Calculated properties

Crystal & Symmetry & System & Method & Computed E$_{g}$ [eV] & experiment \\
\hline
TiMoFe$_{2}$As$_{4}$ & Pm & - & PBEsol+DMFT & 0.0 & - \\
Mo5Pt3Ni2 & Cm & at 10 GPa & optB86b-vdW & 0.0 & - \\
Na$_{2}$BeGeAs$_{2}$ & P3m1 & - & DFT-HSE06 & 1.6 & - \\
o-silicon phosphide & - & - & OFR2 & 1.3 & band gap 1.71 eV \\
Al$_{4}$Nb$_{3}$C$_{6}$ & R-3m & - & DFT-PBEsol & 0.0 & - \\
Ca$_{2}$CdSb$_{2}$ & Cmc2$_{1}$ & - & mTASK & 1.4 & - \\
γ-silicon nitride & Fd-3m & +1.6% strain applied along the [110] axis & r2SCAN0 & 5.6 & unstrained Si3N4 (Fd-3m): band gap 5.05 eV \\
CoCuIn & I4mm & under 8 GPa pressure & HISS & 0.0 & - \\
Ga$_{3}$Al$_{5}$P$_{7}$As & R3m & (0001) biaxial strain, ε = -1.5% & DFT-r2SCAN & 1.6 & - \\
Cd3BeSe4 & R3m & - & DD-PBE0 & 1.8 & - \\
Zr$_{5}$Co & Cmmm & - & DFT-HSE06 & 0.0 & - \\
VNi6Si & P4/mmm & - & AM05 & 0.0 & - \\
Ga$_{7}$AlN$_{8}$ & Cm & under 2 GPa pressure & DFT-r2SCAN & 2.6 & - \\
Co$_{3}$Pt & I4/mmm & under uniaxial strain of -4.5% in the [001] direction, other dimensions fixed & AM05 & 0.0 & - \\
In$_{4}$AlP$_{3}$Sb$_{2}$ & Imm2 & under 8 GPa pressure & DFT-PBEsol & 0.4 & - \\
HfGeO$_{4}$ (hafnium germanate) & I-4m2 & - & GW (G0W0@PBE) & 5.0 & - \\
CoPd$_{4}$Ni$_{2}$Au & P4mm & - & DFT-r2SCAN & 0.0 & - \\
Sb$_{7}$O$_{5}$F$_{11}$ & C2 & under 7.5 GPa pressure & DFT-r2SCAN & 4.1 & - \\
AsSe (arsenic monoselenide) & P2$_{1}$/c & - & SCAN0 & 2.6 & AsSe (amorphous): optical gap 1.55 eV (298 K, photon energy where absorption coefficient is about 8 cm-1, optical transmission) \\
BaCoO$_{2}$H & P4/mmm & - & WC & 0.0 & - \\
LaYCN$_{2}$O$_{2}$ & P3m1 & - & DD-r2SCANH & 5.9 & - \\
In$_{2}$AlP$_{3}$ & I4/mmm & cell parameters taken from In$_{2}$AlAs$_{3}$ & DFT-HSE06 & 0.0 & - \\
cubic cesium lead fluoride & Pm-3m & - & GLLB-SC & 5.2 & - \\
WIr$_{4}$ & I4/m & - & DFT-HSE06 & 0.0 & - \\